DFT results

Zr₂CN (P4/mmm) was studied in WC, where its calculated band gap equals 0.00 eV.

a 3C-carborundum(1 1 0) slab (H-passivated thin film, t = 7.7 Å) was studied in r2SCAN+D3(BJ), where its calculated band gap equals 2.46 eV. In the lab, bulk SiC (3C, F-43m) shows a band gap of 2.2 eV (298 K).

an ordered InP₀.₅As₀.₅(112̄0) slab (P3m1) (6.4 Å slab) was studied in WC, where its calculated band gap equals 1.14 eV.

a c-elemental silicon(1 1 1) slab (H-passivated thin film, t = 9.5 Å) was studied in HSE06 hybrid DFT, where its calculated band gap equals 1.81 eV. Measurements on bulk Si (crystalline, Fd-3m) find a band gap of 1.1 eV.

A 2D slab of MoSnPtSe₆ (R3) (1-layer-thick film) was studied in HSEsol, where its calculated band gap equals 0.74 eV.

Within r2SCAN meta-GGA, the (10-11) surface of hcp Y (P63/mmc) (8.2 Å film) is found to have a calculated band gap of 0.00 eV. Experiment gives bulk Y (α, P63/mmc) a band gap of 0 eV (a metal, no gap).

A sheet of MoSeTe (Cm) (1 layer) was studied in HSE06@PBE, where its calculated band gap equals 1.85 eV.

The (100) surface of Sn2SSe (Pmn21) (4.1 Å film) was studied in HSE06@PBE, where its calculated band gap equals 1.40 eV.

Ga₇As₃PSb₃ (P1) was studied in HSEsol, where its calculated band gap equals 0.80 eV.

Within DFT (PBE), Y2ScGaN4 (Cm) is found to have a calculated band gap of 0.84 eV.

Within HSE06 hybrid DFT, ordered W₀.₅Mo₀.₅S₂ (C2/m) is found to have a calculated band gap of 1.38 eV. As measured, W0.5Mo0.5S2 (alloy, P63/mmc) has a band gap of 1.4 eV (photoluminescence at ambient conditions).

A 2D slab of ordered MoSe₀.₅Te₁.₅ (Pm) (2-layer-thick film) was studied in PBE+D3(BJ), where its calculated band gap equals 0.00 eV.

Within r2SCAN meta-GGA, distrontium nitride (Sr₂N) (R3̄m) is found to have a calculated band gap of 0.00 eV.

A (0 0 1) slab of sodium hexafluorobismuthate (NaBiF₆) (Fm3̄m) (4.3 Å slab) was studied in HSE06@PBE, where its calculated band gap equals 5.59 eV.

α-gallia (R3̄c) was studied in rSCAN, where its calculated band gap equals 3.40 eV. In the lab, Ga2O3 (R-3c) shows a band gap of 5.1 eV (α, corundum).

Within DFT (PBE), an ordered Sn₀.₅Ge₀.₅Se(112̄0) slab (R3m) (8.2 Å slab) is found to have a calculated band gap of 0.87 eV.

Within GW (G0W0 from PBE), luzonite-type In₀.₂₅Ga₀.₇₅P is found to have a calculated band gap of 1.95 eV.

A 2D slab of ordered Sn₀.₇₅Ge₀.₂₅S₀.₅Se₁.₅ was studied in r2SCAN meta-GGA, where its calculated band gap equals 0.76 eV.

Within HSE06@PBE, an alpha-LiSiNO(1 0 0) slab (13.0 Å slab) is found to have a calculated band gap of 5.14 eV.

Within DFT (PBEsol), the (001) surface of Ca2CuO3 (Immm) (6.0 Å film) is found to have a calculated band gap of 0.00 eV. In experiments on bulk Ca2CuO3 (Immm), the band gap is 1.7 eV (electron spectroscopy).

ordered Mg₀.₂₅Zn₀.₂₅Cd₀.₅O (Amm2) was studied in DFT (PBEsol), where its calculated band gap equals 0.36 eV.

an AlGaInAs₃(0 1 0) slab (Imm2) (4.1 Å slab) was studied in HSE06@PBE, where its calculated band gap equals 2.06 eV.

Mg₆TeSeO₁₂ (R3̄) was studied in AM05, where its calculated band gap equals 2.70 eV.

Within DFT (PBE), the (100) surface of LiTiO2 (I41/amd) (4.1 Å film) is found to have a calculated band gap of 0.00 eV.